Simulation summary

Ba1 Si2 Zn2 [I4/mmm]; DFT-r2SCAN; average volume per atom: 20.4 Å³ per atom
PbSe [P4/nmm]; DFT-PBE; average volume per atom: 30.2 Å³ per atom [expt.: PbSe (Fm-3m): volume 28.45 Å³/atom (120 K, diffraction)]
Al1 B1 Mg2 O5 [P2/m]; DFT-r2SCAN; average volume per atom: 9.2 Å³ per atom
Ag1 Al1 C6 Rb2 [Pmm2]; DFT-r2SCAN; average volume per atom: 21.9 Å³ per atom
Cl3 Fe1 H4 N1 [Cm]; r2SCAN+rVV10; average volume per atom: 13.6 Å³ per atom
SrLaScO4 [Cmc21]; r2SCAN+U; average volume per atom: 14.8 Å³ per atom
Ti5CuP3 [Amm2]; DFT-r2SCAN; average volume per atom: 14.1 Å³ per atom
NbMnP [P-62m]; DFT-r2SCAN; average volume per atom: 13.6 Å³ per atom